We ran PBE+D3(BJ) on In$_{2}$SeS in R3m (+1.5% uniaxial strain along [0001]) and found that its mean transverse strain ε$_{trans}$ is -0.201 %.

We ran DFT (PBEsol) on Sn$_{3}$Si$_{5}$ in Cmm2 (+2% uniaxial strain along [100]) and found that its volume is 25 Å^3/atom.

When chalcopyrite GaCuSe$_{2}$ (+1% uniaxial strain along [110]) is calculated with revPBE+D3(BJ), the E(ε) − E(0) is 0.444 meV per atom and the uniaxial stress (tension positive) is 0.805 GPa.

We ran DFT (PBEsol) on CsPbCl3 in Amm2 and found that its E$_{form}$ is -1.6 eV/atom.

We ran SevenNet-0 (machine-learned potential) on Bi$_{2}$Al$_{2}$Li$_{3}$ in C2/m (remark: without LO-TO splitting) and found that its highest-frequency Γ mode without LO–TO splitting is 334 cm⁻¹.

When Sr2ScNbO6 in I4/m (+3% uniaxial strain along [100]) is calculated with r2SCAN meta-GGA, the volume is 13 Å^3/atom.

We ran rSCAN on monoclinic KO3Cl in P21/m and found that its E$_{form}$ is -0.8 eV/atom. Measurements on KO3Cl (P21/m) find a formation enthalpy of -397.7 kJ/mol (298.15 K, National Bureau of Standards evaluation of thermochemical measurements).

We ran DFT (PBEsol) on Pb$_{4}$Sb$_{2}$O in I4/mmm (on the lattice of Ca4Sb2O) and found that its nearest-neighbor distance averaged over all atoms is 2.651 Å and its average distance from the Pb site to its first coordination shell is 2.467 Å.

When IrSi in P2$_{1}$3 is calculated with LAK, the computed bandgap is 0.0 eV.

We ran MACE-MPA-0+D3(BJ) (machine-learned potential) on ZrAl$_{2}$PbO$_{6}$ in P4/mmm and found that its isotropic shear modulus μ (Hill approximation) is 120.4 GPa, its Hill-averaged Young's modulus is 295.2 GPa, its elastic constant C$_{11}$ is 315.7 GPa, its elastic constant C$_{12}$ is 130.5 GPa, its elastic constant C$_{13}$ is 105.9 GPa and its elastic constant C$_{33}$ is 303.3 GPa.

We ran WC on AlGa$_{4}$P$_{2}$Sb$_{3}$ in R3m and found that its computed bandgap is 0.0 eV.

We ran PET-OMAD-S+D3(BJ) (machine-learned potential) on RbMg2AsSe in I-4m2 (-1% biaxial strain in the (001) plane) and found that its volume is 30 Å^3/atom.

We ran PBE0 on CaO$_{2}$ in I4/mmm (on the lattice of SrO2) and found that its computed minimum direct energy gap is 5.381 eV.

When PbSiCSn in P3m1 (at 4 GPa) is calculated with DFT-LDA, the volume is 18 Å^3/atom.

When LiInO in P4/mmm (-2.25% biaxial strain in the (001) plane) is calculated with DFT (PBEsol), the density of states within about 0.2 eV of the Fermi energy is 0.144 states/eV per atom, the E(ε) − E(0) is 7.764 meV per atom and the avg. in-plane stress (+ = tension) is -4.048 GPa.

We ran PET-OMat-S (machine-learned potential) on Sn$_{3}$CuZr$_{5}$ in P6$_{3}$/mcm (+1.5% uniaxial strain along [0001]) and found that its E(ε) − E(0) is 2.118 meV per atom and its uniaxial stress (tension positive) is 2.123 GPa.

We ran DFT (PBEsol) on ZrNbN$_{2}$ in P$\bar{6}$m2 and found that its density is 8.017 g/cm^3, its nearest-neighbor distance averaged over all atoms is 2.211 Å, its unit-cell parameter a is 3.036 Å, its c lattice constant is 5.504 Å and its average nearest-neighbor distance at the 6-coordinate Nb site is 2.193 Å.

When layered hexagonal AlN (+2.4% uniaxial strain along [0001], other dimensions held) is calculated with DFT (PBEsol), the average high-frequency dielectric constant is 4.740, the directionally averaged long-wavelength refractive index is 2.177 and the linear birefringence (e-ray index minus o-ray index) is 0.143. Experiment gives unstrained AlN (P63mc) an electronic permittivity of 4.6. Experiment gives unstrained AlN (phase not stated) a refractive index of 2.2 (single crystal, approximate, nearly constant over 400-600 nm).

We ran DFT (PBEsol) on Hg$_{3}$Na in Pm$\bar{3}$m (on the lattice of NaPb3) and found that its compression modulus is 7 GPa.

When TlCrZr in P6$_{3}$/mmc is calculated with DFT (PBE), the maximum site-projected spin moment is 3.260 μ_B.

We ran PET-MAD-S 1.6 (machine-learned potential) on TiVGe2Si2 in F222 and found that its volume is 14 Å^3/atom.

When AgMoP2Se6 in C2 is calculated with DFT-LDA, the volume is 23 Å^3/atom.

We ran DFT (PBEsol) on CuAgMg in Imma (-2% uniaxial strain along [010]) and found that its longest Ag–neighbour distance in the first coordination sphere is 3.080 Å and its mean transverse strain ε$_{trans}$ is 0.748 %.

We ran PBE+D3(BJ) on Ga$_{2}$Se$_{2}$Te in R3m and found that its volume is 23 Å^3/atom. In experiments on Ga2Se2Te (I41md), the volume is 28.26 Å³/atom (diffraction).